MnNi8Ga7 (Pmmm) was studied in r2SCAN, where its modulus of rigidity (G) equals 47 GPa and its Young's modulus (Y) equals 129 GPa. Within HSE06, GaS (P-62c) is found to have a computed minimum vertical gap between the valence and conduction bands of 2.71 eV. Measurements on GaS (P63/mmc) find a smallest direct gap of 2.92 eV (modulated reflectance at room temperature). Cd3S2Cl2 (R-3m) was studied in r2SCAN+rVV10, where its theoretical density equals 5.10 g/cm³, its energy above the lowest-energy combination of other phases equals 24 meV/atom and its cohesive energy of the solid equals 2.86 eV per atom. the C54 TiSi2 (101) surface (Fddd) was studied in r2SCAN, where its specific surface energy equals 2.01 J/m2. Within r2SCAN, α-quartz GeO2 (P3121) is found to have a theoretical density of 4.26 g/cm³, an energy above the lowest-energy combination of other phases of 58 meV/atom and a cohesive energy of the solid of 4.95 eV per atom. When GeO2 (P3121) is measured, the density is 4.2797 g/cm³ (α-quartz type, 299 K, X-ray density) and the cohesive energy is 4.9094 eV per atom (hexagonal, 0 K). Pd2Sc2Se3 (R-3m) was studied in r2SCAN, where its bulk modulus K equals 92 GPa. LiTiO2 (I41/amd) was studied in r2SCAN, where its theoretical density equals 4.18 g/cm³, its energy above the lowest-energy combination of other phases equals -18 meV/atom, its cohesive energy of the solid equals 5.86 eV per atom and its density of states at the Fermi level equals 0.26 per eV per atom. Experiment gives LiTiO2 (Fm-3m) a density of 3.8 g/cm³ (powder, cubic, disordered Li and Ti). Within r2SCAN, CsPt3O6 (Cmcm) is found to have a theoretical density of 7.58 g/cm³, an energy above the lowest-energy combination of other phases of 25 meV/atom and a cohesive energy of the solid of 4.25 eV per atom. As (P-3m1) was studied in r2SCAN+rVV10, where its magnetic moment per atom equals 0.00 Bohr magnetons per atom. Within r2SCAN+U+rVV10, TiO(NO3)2 (C2/c) is found to have a computed band gap of 3.18 eV. Within r2SCAN+D4, ScTe3 (P21/m) is found to have a formation energy per atom of -0.80 eV per atom. Within r2SCAN, Cs12Ag6Bi5AuCl36 (C2/m) is found to have an electron effective mass in the lightest direction of 5.31 m₀, a heaviest principal electron mass of 35.26 m₀, an energy separation to the next conduction band at the CBM of 1.97 eV, a minimum CB to CB+1 separation ΔE_min around the CBM of 1.81 eV, an energy of the lowest opposite-spin conduction state above the conduction band minimum of 0.00 eV and a lowest hole effective mass in any crystal direction of 0.40 m₀.